Simulation summary

r²SCAN+D4 gives CsCl-type TmCd an enthalpy of formation of -0.4 eV per atom. LAK gives ilmenite-type MgTiO3 (remark: without LO-TO splitting) a highest Γ-point phonon frequency of 715 1/cm. In experiments on it, the highest zone-centre phonon is 714 cm⁻¹ (powder, 293 K, Raman spectroscopy). AM05 predicts that Pb5S2I6 in No. 12 has an a-axis lattice constant of 14.816 angstrom, a unit-cell edge length b of 4.440 angstrom, a lattice parameter c of 14.865 angstrom and a β of 98.84 °. Experiment gives Pb5S2I6 (C2/m) a = 14.338, b = 4.437, c = 14.552 Å (single crystal, single-crystal X-ray diffraction, on the paper's own axes). r²SCAN+rVV10 gives arcanite (K2SO4) (remark: the highest polar mode's) a zone-center TO phonon frequency of 1169 1/cm. HSE06 predicts that rock-salt EuO has an elastic modulus C33 of 186 GPa, an elastic modulus C44 of 56.7 GPa and an elastic modulus C66 of 56.7 GPa. In the lab, it shows a C44 of 54 GPa (ultrasonic velocity). revPBE gives BaZnOS in No. 63 an enthalpy of formation of -1.7 eV per atom. LDA gives CaCuP2O7 in No. 14 a volume of 11 Å³/atom. As measured, it has a volume of 11.77 Å³/atom (diffraction). PBE+D3 gives Heusler Ni2HfAl an enthalpy of formation of -0.6 eV per atom. Measurements on Ni2HfAl (Fm-3m) find a formation enthalpy of -232.8 kJ/mol (high-temperature direct synthesis calorimetry). HSE06+D3 predicts that LiCrGe2O6 in P21/c has an enthalpy of formation of -2.0 eV per atom. rVV10 predicts that Ni2P in No. 189 has a volume of 11 Å³/atom. In experiments on Ni2P (P-62m), the volume is 11.17 Å³/atom (diffraction). evGW0 predicts that scheelite-type PbWO4 (on the r2SCAN structure) has a theoretical E_g^dir of 5.42 eV. Experiment gives it an optical gap of 4.3 eV (exciton peak from polarized reflectivity). r²SCAN predicts that Li2WO4 in R-3 has an a-axis lattice constant of 14.336 angstrom and a lattice parameter c of 9.553 angstrom. Experimentally, it has a = 14.361, c = 9.602 Å (phenakite type, single crystal, X-ray diffraction). vdW-DF3-opt2 predicts that ZnTe in No. 216 has a zone-center TO phonon frequency of 175 1/cm. In the lab, it shows a zone-centre TO phonon of 179 cm⁻¹ (zincblende, 298 K, Raman scattering). rVV10 gives MgNi3C in Pm-3m a spin moment per Ni atom of 0.00 μ_B. optB88-vdW gives Bi2Mo3O12 in No. 14 an a-axis lattice constant of 7.751 angstrom, a unit-cell edge length b of 11.501 angstrom, a lattice parameter c of 11.879 angstrom and a β of 114.48 °. r²SCAN+U with independent particles and HSE06's gap, where absorption reaches 1 per μm predicts that pyrophanite (MnTiO3) (on the r2SCAN+U structure) (remark: by direct transitions alone, 0.06 eV above the indirect gap) has a theoretical optical (excitonic) gap of 3.64 eV. B3LYP predicts that InSb2S4Cl in C2/m has a theoretical energy band gap of 2.6 eV. In experiments on it, the band gap is 1.8 eV (UV-vis diffuse reflectance). revPBE predicts that celestine (SrSO4) in No. 62 has a theoretical E_g^dir of 5.89 eV. r²SCANh predicts that CaCl2-type CaBr2 in No. 58 has a volume of 33 Å³/atom. When it is measured, the volume is 32.74 Å³/atom (diffraction). BEEF-vdW gives D022 VPt3 in No. 139 an a-axis lattice constant of 3.908 angstrom and a lattice parameter c of 7.982 angstrom. In the lab, VPt3 (I4/mmm) shows a = 3.846, c = 7.796 Å. HSE06 gives TlSe-type TlInSe2 (on the r2SCAN+rVV10 structure) a theoretical energy band gap of 1.1 eV. As measured, it has a band gap of 1.18 eV (300 K, optical absorption edge). vdW-DF3-opt2 predicts that NdB6 in No. 221 has an a-axis lattice constant of 4.118 angstrom. In experiments on it, a = 4.1 Å (D2_1 (CaB6 type)). HSEsol predicts that HfGeO4 in I41/a has a K_0 of 253 GPa. Experimentally, it has a bulk modulus of 242 GPa (high-pressure angle-dispersive powder X-ray diffraction). HSE06, corrected for spin-orbit coupling predicts that trirutile NiTa2O6 has an enthalpy of formation of -2.6 eV per atom.